formula, symmetry, case, functional, remark, result, measured
tungsten ditelluride, -, "Ta-for-W substitution (TaW) in a sheet, 25% Ta-doped", GGA-PBE, -, calculated widest DOS gap near the Fermi level EF 0.548 eV; calculated HOMO-LUMO gap 0.000 eV, -
TiVGe2Si2, F222, "(110) surface, 6.3 Å film", r²SCAN, -, electronic density of states near the Fermi level (within about 0.2 eV) 0.552 states/eV per atom, -
ordered PbZr₀.₅Ti₀.₅O₃, "P4mm, #99", "neutral vacancy on the Pb sublattice (VPb) (site 1 of 2), pure-element reservoirs, 30-atom supercell", MACE-MPA-0 (machine-learned potential), -, E_f 3.51 eV, -
SnGe4Si7, P1, "Sb substituting for Ge (site 1 of 4), 1 in 8", GGA-PBE, -, calculated HOMO-LUMO gap 0.000 eV, -
Zr3TiTe8, P2/m, -, PBE+D3(BJ), "doubtful: the average over energy may be far from the value at the Fermi level itself, and can even change the other way", electronic density of states near the Fermi level (within about 0.4 eV) 0.373 states/eV per atom, -
In3GaSe4, Cm, -, r²SCAN+D3(BJ), -, calculated VBM–CBM gap 0.73 eV, -
tantalum tetratelluride, "P4/mcc, #124", -, GGA-PBEsol, -, V/N 28.5 Å^3/atom, TaTe4 (P4cc): volume 28.89 Å³/atom (diffraction)
HfWN₂, "P6̄m2, #187", -, WC, -, electronic density of states near the Fermi level (within about 0.4 eV) 0.314 states/eV per atom, -
(112̄0)-oriented ZnSnCTe surface, "R3m, #160", 3.8 Å thick film, revPBE, doubtful: it includes the strain energy of another functional's geometry, E_surf 0.27 J m⁻², -
YAlSc₄N₆, "Cm, #8", -, GGA-PBEsol, doubtful: it includes the strain energy of another functional's geometry, ΔE_mix vs. C2/m YSc₂N₃ and C2/m AlSc₂N₃ 10.20 meV per atom, -
TiTaSi2, Immm, -, GGA-PBEsol, -, unit cell dimension a 3.538 Å; cell parameter along the b axis 4.467 Å; unit cell dimension c 7.493 Å, -
(100)-oriented RuNiGe₂ surface, "P2₁, #4", 14.3 Å thick film, r²SCAN+rVV10, -, vacuum work function 4.51 eV, -
ScYN₂, "P4/mmm, #123", "neutral vacancy on the N sublattice (VN) (next to 2 Sc and 4 Y), pure-element reservoirs, 32-atom supercell", LDA, doubtful: it includes the strain energy of another functional's geometry, E_f 4.25 eV, -
MgCdZn₄O₆, "P3m1, #156", "N-for-O substitution (NO) (site 3 of 6), 1 out of 18", LDA, -, substitutional energy 4.87 eV, -
BaS2, C2/c, "neutral Ba vacancy, 24-atom cell", PBE+D4, -, net magnetic moment of the simulation cell (spin only) 1.998 μB; largest local spin magnetic moment μ_spin 0.120 μB, -
nickel disilicide, -, "thin film exposing the (111) face, thickness ~9 Å, W replacing the outermost Si atoms", GGA-PBEsol, doubtful, average nearest-neighbor distance 2.325 Å, -
(100)-oriented LiSc surface, "P4/nmm, #129", 9.6 Å thick film, r²SCAN, -, electronic density of states near the Fermi level (within about 0.2 eV) 1.174 states/eV per atom, -
HfN, P63mc, "(11-20) surface, 6.9 Å film", PET-OMat-S (machine-learned potential), -, E_surf 1.29 J m⁻², -
copper aluminum ditelluride, "R3̄m, #166", "neutral H interstitial defect (Hᵢ), 28 atoms per supercell", GGA-PBEsol, -, electronic density of states near the Fermi level (within about 0.4 eV) 0.359 states/eV per atom, -
2H-tantalum disulfide, -, -, MACE-MPA-0 (machine-learned potential), doubtful: it includes the strain energy of another functional's geometry, enthalpy of formation -1.04 eV per atom, "formation enthalpy -354 kJ/mol (powder, Kubaschewski's thermochemical tables)"
(100)-oriented orthorhombic nickel germanide surface, -, 10.6 Å thick film, GGA-PBEsol, -, E_surf 2.03 J m⁻², -
ordered CdAl₂Se₃.₅S₀.₅, "R3m, #160", -, LDA, -, CBM effective mass 0.12 m0, -
(001)-oriented zinc metaphosphate surface, "C2/c, #15", 4.7 Å thick film, PET-OMat-S (machine-learned potential), -, E_surf 0.77 J m⁻², -
CsScCl3, P63/mmc, "neutral Sc vacancy, 30-atom cell, from the pure elements", PW91, doubtful: it includes the strain energy of another functional's geometry, E_f -0.61 eV, -
Zn₆SeS₂Te₃, "P31m, #157", -, GGA-PBEsol, -, V/N 24.0 Å^3/atom, -
SrTaO₃, "R3̄m, #166", -, GGA-PBE, -, electronic density of states near the Fermi level (within about 0.4 eV) 0.224 states/eV per atom, -
(112̄0)-oriented Nb₂CoCuSn₂ surface, "P3m1, #156", 8.7 Å thick film, GGA-PBEsol, -, E_surf 1.66 J m⁻², -
(001)-oriented rock-salt aluminum arsenide surface, -, 13.1 Å thick film, GGA-PBEsol, doubtful, electronic density of states near the Fermi level (within about 0.2 eV) 0.385 states/eV per atom, -
ordered ThSi₀.₅Ge₀.₅O₄, "I4̄m2, #119", -, MACE-MPA-0 (machine-learned potential), -, polycrystalline shear wave velocity 2.932 km s⁻¹; θD from the mean sound velocity 404.1 K, -
cesium silver indium chloride double perovskite, -, "Zn-for-In substitution (ZnIn), 1 out of 4", mBJ, doubtful, net magnetic moment of the simulation cell (spin only) 0.498 μB; largest local spin magnetic moment μ_spin 0.107 μB, -
Ga6N5As, P3m1, -, r²SCAN+D3(BJ), -, electronic density of states near the Fermi level (within about 0.4 eV) 0.098 states/eV per atom, -
AuAg, -, "thin film exposing the (112̄0) face, film thickness ~9 Å, {110}-oriented with respect to the parent cubic axes, Cd in place of the outermost Ag", GGA-PBE, -, average nearest-neighbor distance 2.851 Å; separation of the outermost nuclei along the surface normal 7.513 Å; distance from a substituent to the closest unsubstituted atom of the slab 2.908 Å, -